BaTaNO2 [P4/mmm] by SCAN -> hole effective mass m_h* harmonically averaged over directions 0.303 m_e
Mg₂TiPb [P4/mmm, tetragonal] by SG4 -> softest optical mode frequency at q = 0 (negative if unstable) 138.3 cm-1
CdAlCl₅ [Immm, orthorhombic] by PET-MAD-S 1.6 (machine-learned potential) -> formation energy per atom -1.4 eV/atom
InAl₄As₄Sb [R3m, rhombohedral], +1% biaxial strain in the (0001) plane by MACE-MPA-0 (machine-learned potential) -> energy difference ΔE with respect to the unstrained lattice 1.968 meV atom⁻¹, mean in-plane stress σ_∥ (positive = tensile) 1.209 GPa
Ba3ScCo2O9 [P-3m1] by DFT-HSE06 (remark: doubtful: the run may have ended in a false, metastable or unconverged electronic or spin state) -> net spin moment 0.2 μB per atom
CaSrSTe [R3m, rhombohedral] by PET-MAD-S 1.6+D3(BJ) (machine-learned potential) -> bulk modulus B 47 GPa
HgMg2Zn2SeTe4 [Cm], +2% biaxial strain in the (010) plane by DFT-r2SCAN -> lattice constant a 36.84 Å, unit-cell parameter b 4.349 Å, c lattice constant 7.838 Å, density 5.138 g/cm³, nearest-neighbor distance averaged over all atoms 2.677 Å, minimum first-shell distance around Mg 2.585 Å
Sc5Ag4Zn [P4/mmm], -4.5% uniaxial strain along [110], other dimensions held by DFT (LDA) -> electronic density of states near the Fermi level (within about 0.2 eV) 0.911 states/eV per atom
TlPbCl3 [Pnma], on the lattice of TlPbBr3 by DFT-HSE06 (remark: doubtful: a control may not isolate what it is meant to, or may not be quite as described) -> computed E_g^dir 4.163 eV
MgNbCu₄ [F-43m, cubic] by PET-OMAD-S (machine-learned potential) -> bulk modulus B 128 GPa
Nb₆C [P-31m, trigonal], on the lattice of Zr6C by DFT-HSE06 -> electronic density of states near the Fermi level (within about 0.2 eV) 0.921 states/eV per atom
BaCa₄Bi₂O₂ [Pmm2, orthorhombic] by HLE17 -> hole effective mass m_h* harmonically averaged over directions 0.261 m_e
Na₂MnF₆ [P-31m, trigonal] by PET-OMat-S (machine-learned potential) -> softest optical mode frequency at q = 0 (negative if unstable) 20.35 cm-1
Sr₄AuAg₃ [Pmm2, orthorhombic] by DFT-PBEsol (remark: doubtful: it relaxed to a cell whose proportions differ from the given one's by over 8%) -> electronic density of states near the Fermi level (within about 0.2 eV) 0.598 states/eV per atom
CrV2MoN4 [P-3m1], +2% biaxial strain in the (0001) plane, other dimensions held by PBEsol+DMFT -> largest paramagnetic-state d-shell local moment at long times 0.885 μ_B, maximum short-time (τ = 0) d-shell moment 2.071 μ_B, quasiparticle mass renormalization 1.672
RbHgTlCl₆ [P312, trigonal] by BLYP -> Voigt–Reuss–Hill shear modulus 4.10 GPa, VRH Young's modulus 11.11 GPa, C11 25.93 GPa, C12 16.03 GPa, C13 7.96 GPa
C₄F₆ [R-3m, rhombohedral], +1% biaxial strain in the (0001) plane by PBEsol+D3(BJ) (remark: without LO-TO splitting) -> top zone-centre optical mode 2340 cm-1
FeCo3Au3 [Cm] by HISS -> net spin moment 1.3 μB per atom
Ni₅Ag₃ [Fmmm, orthorhombic], -2.4% uniaxial strain along [100] by DFT-PBEsol -> atomic volume 13 A^3/atom
TiVFeCo [F-43m, cubic] by MACE-MPA-0 (machine-learned potential) -> v_L (polycrystal) 5.573 km s⁻¹, transverse acoustic velocity v_T in polycrystalline form 2.514 km s⁻¹, Debye characteristic temperature from elastic data 363.9 K
CoNi₃ [I4/mmm, tetragonal] by DFT-HSE06 -> atomic volume 11 A^3/atom
Ni3HgAl2 [P4/mmm] by vdW-DF-C09 -> electronic density of states near the Fermi level (within about 0.2 eV) 0.471 states/eV per atom
NaZnF₃ [R3c, rhombohedral] by DFT-HSE06 -> atomic volume 12 A^3/atom; vs expt.: NaZnF3 (Pnma): volume 11.72 Å³/atom (293 K, diffraction)
Y₅ScNi₂Zn₄ [C2/m, monoclinic], +1% biaxial strain in the (001) plane by DFT-HSE06 -> computed energy gap 0.0 eV